DFT results

Si3GeN4SeO in P1, P1 order with 38% unlike pairs | hybrid DFT (HSE06) | calculated electronic band gap: 4.7 eV
cubic SrTiO3, -3% biaxial strain in the (111) plane, other dimensions held | DFT (PBEsol) (remark: without LO-TO splitting) | highest phonon wavenumber at q = 0 (without LO–TO splitting): 627 cm-1; vs experiment: unstrained SrTiO3 (cubic perovskite, Pm-3m): highest zone-centre phonon 544 cm⁻¹ (single crystal, 300 K, infrared ellipsometry)
ordered Hg0.5Zn0.5S in P2, +2.4% uniaxial strain along [001] | DFT (PBE) | electron effective mass m*: 0.12 m0
GaSb in I-4m2 | DFT (PBEsol) | DOS within ~0.2 eV of E_F: 0.381 states/eV per atom | mean Fermi velocity ⟨v_F⟩: 12.26 10⁵ m/s
CdMnTe2 in Cmmm | DFT (PBEsol) | total magnetic moment per atom: 0.0 μB/atom
Cs2S, 2D sheet | hybrid DFT (HSE06) | E_vac − E_CBM: 0.8 eV
WVTe4, 2D sheet | DFT (PBEsol) | total magnetic moment per atom: 0.1 μB/atom
zinc-blende AlP in F-43m, +1.6% biaxial strain in the (001) plane | DFT (PBE) | lowest optical-branch frequency at the BZ center (negative for an imaginary mode): 416.8 cm-1
Pb3C2Ge in Cmc21, at 2 GPa | DFT (PBEsol) | first-shell C bond distance (max.): 2.341 Å | ΔV/V_0: -2.883 %
ZnSnSe2 in Pm | DFT (PBEsol) (remark: doubtful: the gap is so narrow that the bands may be crossed or inverted) | calculated electronic band gap: 0.1 eV
LiPdGaCl6 in P-31c | DFT (r2SCAN) | lattice parameter along the a axis: 6.133 Å | length of lattice vector c: 11.08 Å | crystallographic density D_x: 3.643 g/cc | avg. NN distance r_NN: 2.408 Å
In2S2Te in I4_1md | DFT (r2SCAN) | atomic volume: 32 Å^3/atom